Simulation summary

Crystal  Space group  expt.  Theory  Formation enthalpy [eV per atom]
rhombohedral Ca$_{2}$N  R$\bar{3}$m  -  HSE06+D3  -0.83
triclinic RuP$_{4}$  -  -  revPBE+D3  -0.56
Co2FeSi  Fm-3m  formation enthalpy -154 kJ/mol (powder, 298 K, high-temperature direct synthesis calorimetry)  PBE0  -0.50
LaCu2  P6/mmm  -  PBE  -0.22